DFT results

When RbK2Ag3P2 (R-3m, no. 166) is calculated with HSEsol, the volume is 26.4 Å³/atom.
We ran DFT-r2SCAN on Mn2Co4GaAs (P4/mmm) and found that its volume is 11.5 Å³/atom.
When CeB2C2 (Pbam, no. 55) is calculated with DFT-PBE, the volume is 11.1 Å³/atom. In the lab, CeB2C2 (P4/mbm) shows a volume of 11.19 Å³/atom (diffraction).
We ran r²SCAN+rVV10 on KMnFeP2 (Cmme, no. 67) and found that its volume is 20.2 Å³/atom.
We ran r²SCAN+rVV10 on NaScI4 (Cmcm, no. 63) and found that its volume is 41.5 Å³/atom.
When KFeF4 (Cmcm) is calculated with r²SCAN+U, the volume is 15.3 Å³/atom. In experiments on KFeF4 (Pmn21), the volume is 15.11 Å³/atom (diffraction).
We ran vdW-DF3-opt2 on ErBr3 (R-3) and found that its volume is 32.8 Å³/atom.
We ran DFT-r2SCAN on Li14MgO8 (F-43m, no. 216) and found that its volume is 8.6 Å³/atom.